Computed values

KGaSnO4 (space group No. 173) by PBEsol => volume 18 Å3/atom
HfAu2 (space group No. 139) by PBEsol => lowest q = 0 optical phonon frequency ν_opt (minus sign if imaginary) 98.74 cm^-1
Mo4S7Se (space group P3m1), -1.5% biaxial strain in the (0001) plane by MACE-MPA-0+D3(BJ) (machine-learned potential) => volume 18 Å3/atom
trigonal Se by r2SCAN+D3(BJ) => unit-cell parameter c 5.022 Å, volumetric mass density 4.855 g/cm^3, average nearest-neighbor distance 2.384 Å, shortest Se nearest-neighbor distance 2.384 Å [expt.: a = 4.36, c = 4.96 Å (γ), density = 4.79 g/cm³ (α, blue, hexagonal, 293 K)]
Mn2GaAl (space group Pmmm), spins alternating (010) planes by PBE => volume 13 Å3/atom
KLaHfTiO6 (space group No. 216) by r2SCAN => volume 13 Å3/atom
Si2GeO6 (space group C222), +2% biaxial strain in the (001) plane by PBE (remark: doubtful) => hole conductivity effective mass (directional harmonic mean) 2.857 mₑ, E(ε) − E(0) 4.059 meV atom⁻¹
ZrTiO4 (space group I-4m2) by rigid-ion Morse (force field) (remark: without LO-TO splitting) => top zone-centre optical mode 939 cm^-1 [expt.: ZrTiO4 (zirconium titanate, Zr/Ti disordered, Pbcn): highest zone-centre phonon = 790 cm⁻¹ (powder, Raman spectroscopy)]
TaNbO5 (space group No. 31), -0.75% equibiaxial strain in (010) by HSE06@PBE => calculated minimum direct band gap 4.779 eV
Ag3Cu4Al5 (space group No. 35) by EAM (force field) => volume 16 Å3/atom
ScGaAl2As4 (space group No. 139) by SevenNet-0 (machine-learned potential) => E_f -0.5 eV/atom
ZrV2P12 (space group No. 15) by PBE => a 16.66 Å, cell length b 6.062 Å, unit-cell parameter c 11.05 Å, conventional-cell β 115.6 degrees
BaSr2Hf3O9 (space group No. 123) by PBEsol => volume 14 Å3/atom
rock-salt BP by PET-OMat-S (machine-learned potential) => volume 10 Å3/atom [expt.: BP (F-43m): volume = 11.77 Å³/atom (diffraction)]
Rh5Ga2As (space group No. 55), +0.5% equibiaxial strain in (100) by MACE-MPA-0 (machine-learned potential) => volume 14 Å3/atom
Cd2FeO6, 2D sheet by HSE06 (remark: doubtful: this k-mesh is coarse for a metal) => work function 7.4 eV